compound  symmetry  theory  result  experiment
Rb3NaNp3S8  R-3m  r2SCAN+rVV10  largest spin moment within a sphere 2.93 μB  -
Fe4O5  Cmcm  r2SCAN+U  largest spin moment within a sphere 3.96 μB; best other order less best altermagnet -1.6 meV per magnetic atom  -
PdFeCa2O6  P2_1/c  r2SCAN+U  largest spin moment within a sphere 3.57 μB; best other order less best altermagnet -19 meV per magnetic atom  -
Ti2Co3Ga2  R-3m  r²SCAN  largest spin moment within a sphere 0.98 μB  -
Zn2FeLa5  Pbam  r²SCAN  largest spin moment within a sphere 2.08 μB; best other order less best altermagnet -9.8 meV per magnetic atom  -
ZnIr2Mn  Fm-3m  r²SCAN  largest spin moment within a sphere 3.49 μB  -
Ga3Pd12Mn  P4/mmm  r²SCAN  largest spin moment within a sphere 4.10 μB  -
V4MnS8  P6_3/mmc  r²SCAN  largest spin moment within a sphere 4.11 μB; best other order less best altermagnet -19 meV per magnetic atom  -
AuPd6Mn  P4/mmm  r²SCAN  largest spin moment within a sphere 4.18 μB  -
Rb2EuMgBi2  P-4m2  r2SCAN+rVV10  largest spin moment within a sphere 6.89 μB  -
Cu3O3F  P-1  r²SCAN  largest spin moment within a sphere 0.54 μB  -
Ga8MnZr2  P4/mmm  r²SCAN  largest spin moment within a sphere 2.53 μB  -
double perovskite OsInSr2O6  -  r²SCAN  largest spin moment within a sphere 1.38 μB; best other order less best altermagnet -1.6 meV per magnetic atom  ordered moment 1.77 μB (powder, for Os, neutron diffraction)
Ra3NpO6  C2/m  r2SCAN+U  largest spin moment within a sphere 1.07 μB  -
AgPdCrO4  Imma  r2SCAN+U  largest spin moment within a sphere 2.40 μB; best other order less best altermagnet -11 meV per magnetic atom  -
AgRbSbCl6  P312  r2SCAN+rVV10  largest spin moment within a sphere 0.19 μB  -
Cr3Hf2Si4  P2_1/c  r²SCAN  largest spin moment within a sphere 1.63 μB; best other order less best altermagnet -33 meV per magnetic atom  -
MnTiS3  R-3  r²SCAN  largest spin moment within a sphere 4.12 μB  -
Al2CoFe2B2  Cmmm  r²SCAN  largest spin moment within a sphere 1.82 μB  -
Zn6MnZr2  P-3m1  r²SCAN  largest spin moment within a sphere 3.55 μB  -
VYO3  P6_3cm  r2SCAN+U  largest spin moment within a sphere 1.44 μB; mean spin splitting in the top 1 eV of filled states 0.023 eV; mean spin splitting in the bottom 1 eV of empty states 0.019 eV; best other order less best altermagnet 0.0 meV per magnetic atom  VYO3 (low-temperature perovskite phase (below 75 K), Pnma): ordered moment 1.72 μB (single crystal, for V, neutron diffraction magnetic refinement)
ThCe2Li3Se6  C2/m  r²SCAN  largest spin moment within a sphere 1.09 μB  -
MnCu2Zn  Pmn21  r²SCAN  largest spin moment within a sphere 3.86 μB  -
K3AgCu2Cl8  C2/m  r2SCAN+U+rVV10  largest spin moment within a sphere 0.46 μB  -